Calculated properties

Compound & Space group & System & Functional & Remark & Result & observed \\
\hline
CdIn2S4 (cadmium thioindate) & P-42m & - & PBEsol & - & volume 25.2 Å³/atom & CdIn2S4 (Fd-3m): volume = 22.48 Å³/atom (diffraction) \\
Cd3S2Se & Immm & P = 1.5 GPa & WC & - & calculated band gap 0.00 eV & - \\
Sr4ZnAl & P4/mmm & - & SCAN+rVV10 & doubtful & density of states within about 0.2 eV of the Fermi level 0.742 states/eV per atom & - \\
SnSi3GeO9 & C2 & - & PBEsol & - & static dielectric constant 16.2 & - \\
Cs2K2OI2 & I4/mmm & - & r2SCAN & - & formation energy -1.62 eV/atom & - \\
KGaAsH & P3m1 & - & PET-OMAD-S (machine-learned potential) & - & shear modulus (Hill average) 26.54 GPa; Young's modulus (Hill average) 62.80 GPa; elastic constant C11 86.83 GPa; elastic constant C12 22.68 GPa; elastic constant C13 11.83 GPa; elastic constant C33 47.08 GPa & - \\
LaGeS & P4/nmm & - & r²SCAN+SOC & - & volume 24.3 Å³/atom & - \\
BaBi & P-6m2 & - & PBEsol & - & bulk modulus 28 GPa & - \\
CeCuOSe & P4/nmm & - & PBEsol & - & elastic constant C13 58.42 GPa; elastic constant C33 110.3 GPa; elastic constant C44 29.96 GPa; largest spin moment on one atom 0.806 μB; Poisson's ratio (Hill average) 0.300; longitudinal speed of sound in a polycrystal 4.295 km/s & - \\
SrCdH2O2F2 & Pm & at the lattice parameters of CaCdH2O2F2 & r2SCAN & without LO-TO splitting & highest zone-center phonon frequency 3565 cm-1 & - \\
LaCu2Al & R-3m & - & MS0 & - & formation energy -0.36 eV/atom & - \\
TiTaCu2 & P2/m & - & HSE06 & - & lowest optical phonon at the zone centre (negative if imaginary) 47.65 cm⁻¹ & - \\
In2O3 (diindium trioxide) & C2/m & -1.5% axial strain in the [100] direction & r2SCAN & - & volume 12.2 Å³/atom & unstrained In2O3 (R-3c): volume = 12.61 Å³/atom (diffraction) \\
TiTa2Ru & I4/mmm & - & GAM & - & formation energy -0.31 eV/atom & - \\
In2GaNSb2 & P3m1 & +3% biaxial strain in the (11-20) plane & r2SCAN & - & Drude plasma energy (mean over directions) 2.001 eV; resistivity times mean free path, ρλ (mean over directions) 71.14 10⁻¹⁶ Ω m²; energy relative to the unstrained cell 12.76 meV/atom; mean in-plane stress, positive in tension 2.424 GPa & - \\
Ca2PtGaN & P4/mmm & - & PET-OMat-S (machine-learned potential) & without LO-TO splitting & highest zone-center phonon frequency 766 cm-1 & - \\